Simulation summary

compound; space group; case; theory; remark; result; experimental value
SnCa2PBr3; P4/mmm; -; r2SCAN; -; volume 30 Å³ per atom; -
rutile vanadium dioxide; -; at a pressure of 3 GPa; r2SCAN; -; "density of states within about 0.2 eV of the Fermi level 0.449 states/eV per atom; spin polarisation near the Fermi level 100 %; largest spin moment on one atom 1.099 μB"; -
wurtzite zinc telluride; P6_3mc; -; revPBE+D3; -; volume 28 Å³ per atom; volume = 27.59 Å³/atom (diffraction)
B20 cobalt monogermanide; -; at a pressure of 5 GPa; SevenNet-0 (machine-learned potential); -; volume 12 Å³ per atom; -
Ir2FeMoB2; Pmn2_1; +2% isotropic strain within the (010) plane; PBEsol; -; volume 11 Å³ per atom; -
CuNaTe; P4/nmm; -; PBE; without LO-TO splitting; highest zone-center phonon frequency 154 cm⁻¹; -
HfMnGa2; Cmmm; on the lattice of TiMnGa2; AM05; -; net magnetic moment 0.5 μB per atom; -
GeSi2N4; P2_1/m; -1.6% isotropic strain within the (001) plane; PBE; -; "hole mass (harmonic mean over directions) 1.302 m_e; mean in-plane stress, positive in tension -6.855 GPa"; -
ZnHgTe2; P3m1; +0.75% isotropic strain within the (0001) plane; Stillinger-Weber (force field); -; "energy relative to the unstrained cell 0.911 meV/atom; mean in-plane stress, positive in tension 0.633 GPa"; -
CsCl-type PdMn; -; -; r2SCAN; not the ground state; "density 8.882 g/cm³; mean distance to the nearest neighbour 2.696 Å; lattice constant a 3.113 Å; mean distance from the Mn site to its 8 nearest neighbours 2.696 Å"; a = 3.15 Å (diffraction)
PrNi2Hg; Pnma; -; PBE; 4f levels left out; calculated gap between filled and empty bands at the mesh's k-points, which can be wider than the band gap (0 if under 0.1 eV) 0.00 eV; -
ZnHgCd2S4; P3m1; -0.8% isotropic strain within the (0001) plane; TPSS; -; calculated smallest direct gap 0.798 eV; -
SiC7; P-43m; -; r2SCAN+rVV10; -; calculated band gap 2.9 eV; -
FePdNi6; P4/mmm; -; PBEsol; -; net magnetic moment 0.8 μB per atom; -
NiCoFe; P3m1; -; PET-OMat-S (machine-learned potential); -; formation energy 0.0 eV per atom; -
InScN2; R-3m; at a pressure of 2 GPa; PBE; -; volume 12 Å³ per atom; -
Al5Rh4Ru; P4/m; -; PET-OMat-S (machine-learned potential); -; bulk modulus 193 GPa; -
In4Au; C2/m; -; PET-OMat-S (machine-learned potential); -; "shear modulus (Hill average) 7.39 GPa; Young's modulus (Hill average) 20.76 GPa; Poisson's ratio (Hill average) 0.405; longitudinal speed of sound in a polycrystal 2.361 km/s; transverse speed of sound in a polycrystal 0.943 km/s; elastic Debye temperature 107.0 K"; -
In7GaTeSe7; P3m1; +3% shear strain between [11-20] and [1-100]; rev-vdW-DF2; -; "energy relative to the unstrained cell 1.702 meV/atom; shear stress 0.592 GPa"; -
Al3YLa2O9; Cmmm; +2% isotropic strain within the (001) plane; RPBE; -; calculated smallest direct gap 3.322 eV; -
MoWTe4; -; freestanding sheet; r2SCAN; -; density of states within about 0.2 eV of the Fermi level 0.139 states/eV per atom; -
14H-silicon carbide; -; [1-100] axis strained uniaxially by -0.8%; PET-OMat-S (machine-learned potential); -; volume 10 Å³ per atom; unstrained SiC (P3m1): volume = 10.35 Å³/atom (diffraction)
potassium lutetium sulfide (KLuS2); R-3m; -3% isotropic strain within the (10-10) plane; PET-OMat-S+D3(BJ) (machine-learned potential); -; "energy relative to the unstrained cell 14.90 meV/atom; mean in-plane stress, positive in tension -3.436 GPa"; -
SnSr2S4; Ama2; -1.2% isotropic strain within the (010) plane; HSE06@PBE; -; calculated smallest direct gap 3.615 eV; -
PdTiZr2Si4; Pm; +2.4% isotropic strain within the (010) plane; PBEsol; -; volume 17 Å³ per atom; -
Ti3S5Se; P3m1; -; PBE+D3(BJ); -; volume 18 Å³ per atom; -
platinum diselenide (PtSe2); -; freestanding sheet, both in-plane lattice constants changed by -0.75%; PBEsol+SOC; -; ionization potential 5.5 eV; -
ZnNiZr2Ge2; Immm; -2.4% isotropic strain within the (010) plane; PBEsol; -; "density of states within about 0.2 eV of the Fermi level 0.443 states/eV per atom; energy relative to the unstrained cell 16.87 meV/atom; mean in-plane stress, positive in tension -7.042 GPa"; -
PbZrS; P4/nmm; -1.5% isotropic strain within the (001) plane; PBE; doubtful: it includes the strain energy of another functional's geometry; energy relative to the unstrained cell 19.50 meV/atom; -
A15 niobium stannide; Pm-3n; at a pressure of 9 GPa; PBE; -; density of states within about 0.2 eV of the Fermi level 1.388 states/eV per atom; -
cubic cesium lead trichloride; Pm-3m; -; PBEsol; -; volume 35 Å³ per atom; volume = 35.22 Å³/atom (diffraction)
molybdenum diselenide (MoSe2); -; freestanding sheet, both in-plane lattice constants changed by -1%; GFN1-xTB (tight binding); without LO-TO splitting; highest zone-center phonon frequency 306 cm⁻¹; -